## Au2In3Sb (space group R3m)
PBEsol results
volume: 23.9 Å³/atom

## 3C-aluminum nitride
MEAM (force field) results
shear modulus (Hill average): 66.92 GPa
Young's modulus (Hill average): 183.6 GPa
elastic constant C11: 288.9 GPa
elastic constant C12: 213.4 GPa
elastic constant C44: 98.17 GPa
Poisson's ratio (Hill average): 0.372
measured: AlN (P63mc): shear modulus = 127 GPa (ceramic, hot pressed, 1% porosity), Young's modulus = 340 GPa (98% AlN ceramic), Poisson's ratio = 0.25 (ceramic, hot-pressed)

## PdNi3Ge4 (space group Pm)
PBE results
density of states within about 0.2 eV of the Fermi level: 0.332 states/eV per atom

## rhombohedral BFO (space group R3c), uniaxial strain ∥ [0001]: +2%
LDA+U results
remark: not the ground state
net magnetic moment: 1.00 μB/atom
measured: BiFeO3 (perovskite): saturation moment per atom = 0.01 μB (in a saturating field, 5 K, weak ferromagnetism of canted antiferromagnet, epitaxial film, SQUID magnetometry)

## TaMo3N4 (space group P-3m1)
r2SCAN results
calculated band gap: 0.00 eV

## MnCoNi6 (space group P4/mmm), +1.6% (001) biaxial strain, out-of-plane dimension fixed
MEAM (force field) results
energy relative to the unstrained cell: 6.881 meV/atom
mean in-plane stress, positive in tension: 5.941 GPa

## As2Te2ClI (space group P3m1)
PBE+D3(BJ) results
remark: without LO-TO splitting
highest zone-center phonon frequency: 241 cm-1

## TiSi2 (titanium disilicide) (space group Immm)
SevenNet-l3i5 (machine-learned potential) results
volume: 14.2 Å³/atom
measured: TiSi2 (Fddd): volume = 14.14 Å³/atom (diffraction)

## MnFePdNi (space group P4mm), +2.25% shear strain between [100] and [001]
PBEsol results
density of states within about 0.2 eV of the Fermi level: 0.730 states/eV per atom
mean Fermi velocity: 3.433 10⁵ m/s
spin polarisation near the Fermi level: -50.24 %
largest spin moment on one atom: 3.452 μB
energy relative to the unstrained cell: 2.129 meV/atom
shear stress: 2.428 GPa

## Hf2Zr2C3N (space group R3m), +1.5% uniaxial strain along [0001]
PBE results
mean transverse strain: -0.291 %

## MgZnGe2O6 (space group R3), (0001) in-plane biaxial strain of +2%
PBEsol results
volume: 10.1 Å³/atom

## CaF2-type nickel disilicide, +2.4% (001) biaxial strain, out-of-plane dimension fixed
MACE-MPA-0 (machine-learned potential) results
energy relative to the unstrained cell: 15.27 meV/atom
mean in-plane stress, positive in tension: 7.071 GPa

## Rb2KAlF6 (space group Fm-3m)
mBJ results
calculated smallest direct gap: 10.46 eV

## Ce2ZrS6 (space group P-3m1)
PBEsol results
bulk modulus: 90 GPa

## ordered W0.5Mo0.5S2 (space group P-6m2), (0001) in-plane biaxial strain of +1.5%
optB88-vdW results
remark: without LO-TO splitting
highest zone-center phonon frequency: 444 cm-1

## berlinite (aluminium phosphate) (space group P3221), -4.5% strain along the [11-20] axis, no transverse cell relaxation
HSE06@PBE results
calculated band gap: 7.73 eV
measured: unstrained AlPO4 (phase not stated): optical gap = 8.1 eV

## ordered Sc0.5In0.5N (space group P4/mmm), uniaxial strain ∥ [001]: +0.5%
LDA results
volume: 11.6 Å³/atom

## Mo4SSeTe6 (space group Pm), -1% uniaxial strain along [010]
LDA results
calculated band gap: 0.38 eV

## ordered In0.8Al0.2As (space group R3m)
PBEsol results
formation energy: -0.22 eV/atom

## Ti3Ta2Nb3C4 (space group P3m1), (0001) in-plane biaxial strain of +3.6%
r2SCAN results
strain normal to the (0001) plane: -1.567 %

## InAlO3 (space group R32), (0001) in-plane biaxial strain of +1%
r2SCAN results
mean electron effective mass: 0.28 m_e

## EuFe4Sn2 (space group Pnnm)
PBE+U results
lattice constant a: 7.452 Å
lattice constant b: 8.328 Å
lattice constant c: 4.179 Å

## Cu5Cl4Br (space group I4/mmm)
PBEsol results
remark: without LO-TO splitting
highest zone-center phonon frequency: 223 cm-1

## brannerite-type thorium titanate
PBEsol results
hole mass (harmonic mean over directions): 1.263 m_e

## TaTi2C2Si (space group P3m1)
PBEsol results
formation energy: -0.86 eV/atom

## Cu2Cd3P10 (space group R3m), uniaxial strain ∥ [1-100]: +0.5%
PBEsol results
hole mass (harmonic mean over directions): 0.312 m_e
energy relative to the unstrained cell: 0.173 meV/atom
uniaxial stress, positive in tension: 0.631 GPa

## ordered GaP0.75As0.25 (space group Amm2), uniaxial strain ∥ [100]: +2.25%
HSE06@PBE results
calculated smallest direct gap: 1.903 eV

## KLiTa2O6 (space group R3)
PBE results
calculated smallest direct gap: 2.878 eV

## ordered Ta0.5Nb0.5C (space group P-6m2)
optB88-vdW results
density of states within about 0.2 eV of the Fermi level: 0.444 states/eV per atom
mean Fermi velocity: 5.934 10⁵ m/s

## GeBi2Sb2I2 (space group R-3m)
vdW-DF-cx results
volume: 33.4 Å³/atom

## Ni3PSn2Cl (space group R3m)
PET-OMat-S (machine-learned potential) results
shear modulus (Hill average): 28.20 GPa
Young's modulus (Hill average): 74.43 GPa
elastic constant C11: 99.59 GPa
elastic constant C12: 45.53 GPa
elastic constant C13: 53.21 GPa
elastic constant C33: 120.7 GPa

## calcite-type ferrous carbonate, (0001) in-plane biaxial strain of +0.8%
PBE results
volume: 9.9 Å³/atom
measured: unstrained FeCO3 (R-3c): volume = 9.77 Å³/atom (diffraction)